First-principles data

Experiment gives unstrained CdF2 (Fm-3m) a highest zone-centre phonon of 315 cm⁻¹ (300 K, Raman scattering). According to r2SCAN, fluorite cadmium fluoride (No. 225) (on the lattice of CaF2) (remark: without LO-TO splitting) has a maximum zone-center phonon frequency (no LO-TO splitting) of 298 1/cm. At the PBE level, monoclinic BeCd₂HgTe₄ (No. 6) (-1.5% biaxial strain in the (010) plane) shows an electron effective mass of 0.07 m_0. When ZnO (zincite, P63mc) is measured, the formation enthalpy is -348.3 kJ/mol, or -1.805 eV/atom (298 K). At the LDA level, tetragonal zinc oxide (No. 129) (remark: doubtful: it relaxed to a cell whose proportions differ from the given one's by over 8%) shows a formation enthalpy of -1.27 eV atom⁻¹. At the optB88-vdW level, monoclinic ordered Cd₀.₇₅Hg₀.₂₅Te (No. 6) (-1.5% uniaxial strain along [010]) shows a strain energy of 0.818 meV atom⁻¹ and a uniaxial stress (tension positive) of -0.473 GPa. At the PBE level, HfWO5 (I4mm) (remark: doubtful) shows a m_h* (harmonic average over directions) of 1.628 m_0. At the HSE06 level, tetragonal Mn₆Cd₂CN (No. 123) shows a maximum atom-resolved spin moment of 3.789 μ_B. At the PBE level, hexagonal Cs₃HBr₂ (No. 187) shows an electron effective mass of 0.44 m_0. At the r2SCAN level, orthorhombic NaNiSiO₄ (No. 19) shows a maximum atom-resolved spin moment of 2.010 μ_B.